Computed values

Se5 V2 (I4/mmm), at 2 GPa by PET-MAD-S 1.6 (machine-learned potential) -> volume 32.5 Å³ per atom
ordered Sn0.25Si0.75 (P3m1), uniaxial [1-100] strain of +1.2% by PET-MAD-S 1.6 (machine-learned potential) -> strain-induced change in total energy 1.060 meV per atom, uniaxial stress σ (positive in tension) 1.238 GPa
Ca1 Cu1 O4 Zr1 (I4mm) by r2SCAN (remark: doubtful) -> near-Fermi-level density of states (DOS, window half-width ≈ 0.2 eV) 0.092 states/eV per atom
Co3 Ni5 Sn4 V4 (P-43m) by PBEsol (remark: doubtful) -> spin polarisation near the Fermi level 24.92 %, highest spin moment of any atom 0.699 Bohr magnetons
ScInN2 (R-3m) by LDA (remark: without LO-TO splitting) -> highest-frequency Γ mode without LO–TO splitting 594 cm⁻¹
Ti2SeS (Imm2) by PBEsol -> near-Fermi-level density of states (DOS, window half-width ≈ 0.2 eV) 0.191 states/eV per atom, average electron speed at the Fermi level 2.473 10⁵ m/s
GeSb2Te4, sheet by PET-MAD-S 1.6 (machine-learned potential) -> mean in-plane stiffness (2D Young's modulus) 68.86 N/m
IrSn2 (Fm-3m), at 3 GPa by r2SCAN -> volume 21.1 Å³ per atom [measured: IrSn2 (Fm-3m) at ambient pressure: volume = 21.22 Å³/atom (diffraction)]
γ-InSe, uniaxial [0001] strain of +3% by optB88-vdW -> lowest zone-center optical phonon frequency (negative if imaginary) 39.89 cm⁻¹
Ga2 In1 P3 (P3m1), ε_biax = +1% in the (0001) plane by PBEsol -> lowest zone-center optical phonon frequency (negative if imaginary) 55.36 cm⁻¹
S2 Sn1 (P63/mmc) by LDA (VWN) (remark: doubtful: it includes the strain energy of another functional's geometry) -> energy difference ΔE with respect to the Fd-3m phase 267.4 meV per atom
AgInSn2 (P-3m1) by rev-vdW-DF2 -> near-Fermi-level density of states (DOS, window half-width ≈ 0.2 eV) 0.396 states/eV per atom, average electron speed at the Fermi level 8.947 10⁵ m/s
Cd1 I2, two-dimensional crystal by HSE06 -> calculated bandgap 3.53 eV
10H-ZnS (P63mc) by PBE -> volume 20.2 Å³ per atom [measured: volume = 19.76 Å³/atom (10-layer polytype, diffraction)]
ordered Sn0.5Si0.5O2 (Pc) by MACE-MPA-0 (machine-learned potential) (remark: without LO-TO splitting) -> highest-frequency Γ mode without LO–TO splitting 1032 cm⁻¹
Fe1 Mn1 Pt1 (Fmm2) by PBE -> volume 13.0 Å³ per atom
β-Bi2Pd by LDA -> near-Fermi-level density of states (DOS, window half-width ≈ 0.2 eV) 0.398 states/eV per atom, average electron speed at the Fermi level 8.920 10⁵ m/s
Ag1 Cl1 (P63mc) by PET-OMat-S (machine-learned potential) -> volume 27.6 Å³ per atom [measured: Ag1 Cl1 (Fm-3m): volume = 21.33 Å³/atom (diffraction)]
Cu by PBE -> volume 11.9 Å³ per atom [measured: volume = 11.49 Å³/atom (180 K, diffraction)]
HfSn2GeO8 (Cmm2), +3% uniaxial strain along [100] by r2SCAN -> average electron effective mass 0.30 m_0
Ge1 O4 Te1 (Cmmm) by LDA -> average electron effective mass 0.85 m_0
ZrTaC2 (P4/mmm) by r2SCAN -> near-Fermi-level density of states (DOS, window half-width ≈ 0.2 eV) 0.269 states/eV per atom, average electron speed at the Fermi level 8.005 10⁵ m/s
In6 S1 Se2 Te6, two-dimensional crystal, at the lattice parameters of Sb6SSe2Te6 by PBE+D3(BJ) -> calculated bandgap 0.00 eV
Al5 Ga2 In1 N8 (P-42m) by PBE -> average electron effective mass 0.24 m_0
Al3 C5 Hf3 (P63/mmc), at 6 GPa by PBE -> near-Fermi-level density of states (DOS, window half-width ≈ 0.4 eV) 0.081 states/eV per atom
Ti2SiGe (P2/m) by PET-OMAD-S (machine-learned potential) -> isotropic shear modulus μ (Hill approximation) 40.04 GPa, aggregate Young's modulus Y (VRH) 108.6 GPa
Al1 O6 Pb2 Ta1 (Amm2), at the lattice parameters of ScPb2TaO6 by PBE -> mean nearest-neighbour distance 2.027 Å, mean distance between the aluminum site and the 6 closest atoms 2.097 Å
In2 S1 Sb2 Se1 Te4 (Imm2) by PET-OMat-S (machine-learned potential) -> enthalpy of formation -0.13 eV atom⁻¹
N1 Si1 Ti1 (I41md) by r2SCAN -> magnetic moment 0.30 μB/atom
defect chalcopyrite HgAl2Te4 by HSE06@PBE -> calculated lowest direct bandgap 1.917 eV
Co1 Ir3 (Cmmm), ε_biax = +2.25% in the (001) plane by TPSS -> magnetic moment 0.00 μB/atom
Mo1 Re1 S2 Se2 (P3m1) by LDA (remark: doubtful: it includes the strain energy of another functional's geometry) -> enthalpy of formation -0.60 eV atom⁻¹